DFT results

crystal & space group & experiment & functional & remark & site-resolved spin magnetic moment of Cu [Bohr magnetons] \\
\hline
Cs$_2$CuCl$_4$ (caesium tetrachlorocuprate) & Pnma & - & optB88-vdW & - & 0.49 \\
Rb$_2$CuCl$_4$ (rubidium tetrachlorocuprate(II)) & Cmce & - & PBE0 & - & 0.66 \\
BaTm2CuO5 & Pnma & - & RPBE & 4f moments left out & 0.54 \\
Cu3CdTi4O12 & Im-3 & - & PBE+D3 & - & 0.55 \\
Cu$_4$O$_3$ & I4$_1$/amd & ordered moment 0.46 μB (single crystal, for Cu, single-crystal neutron diffraction) & MS2 & - & 0.63 \\
Sr$_2$CuO$_2$Cl$_2$ (SCOC) & I4/mmm & ordered moment 0.34 μB (for Cu, neutron scattering) & r2SCAN+U & - & 0.58 \\
CuSiO$_3$·H$_2$O & R$\bar{3}$ & - & LAK & - & 0.74 \\
Er-211 (Er-211) & - & - & r2SCAN+U & 4f moments left out & 0.65 \\
green phase BaDy$_2$CuO$_5$ & - & - & RPBE & 4f moments left out & 0.54 \\
monoclinic copper monoxide & - & ordered moment 0.65 μB (for Cu) & r2SCAN+D4 & - & 0.58 \\
Cu$_3$Ba$_2$O$_4$Cl$_2$ & I4/mmm & ordered moment 0.58 μB (for Cu, 5 K, neutron powder diffraction) & HSE06+D3 & - & 0.72 \\
Cu$_3$MgO$_6$H$_6$Cl$_2$ & P$\bar{3}$m1 & - & HSE06+D3 & - & 0.76 \\
perovskite KCuF3 & I4/mcm & ordered moment 0.54 μB (tetragonal D4h^18, for Cu, 4.2 K) & r2SCANh & - & 0.79 \\
trippkeite copper(II) metaarsenite & - & - & revPBE+D3 & - & 0.63 \\
Tl-2212 (TBCCO-2212) & - & - & AM05 & - & 0.00 \\
YBCO-124 (Ba2YCu4O8) & - & - & revTPSS & - & 0.00 \\
green phase BaSm$_2$CuO$_5$ & - & - & B3LYP & 4f moments left out & 0.67 \\
Cu$_2$O(SO$_4$) (copper(II) oxysulfate) & C2/m & ordered moment 0.86 μB (monoclinic dolerophanite, for Cu, 1.5 K, neutron powder diffraction) & r2SCAN+U & - & 0.70 \\
CuSr$_2$O$_2$Br$_2$ & I4/mmm & - & r2SCAN0 & - & 0.73 \\
Ba2CuTeO6 & C2/m & - & optB86b-vdW & - & 0.52 \\
CuBaB$_2$O$_5$ & C2 & - & r2SCAN+U & - & 0.70 \\
Ca$_2$CuO$_3$ (dicalcium cuprate) & Immm & ordered moment 0.1 μB (for Cu, approximate value) & revTPSS & - & 0.35 \\
distorted inverse spinel lithium copper vanadate & - & ordered moment 0.31 μB (orthorhombically distorted inverse spinel, single crystal, for Cu, elastic neutron diffraction) & B3LYP & - & 0.72 \\
Ho-211 (BaHo$_2$CuO$_5$) & - & - & LDA & 4f moments left out & 0.51 \\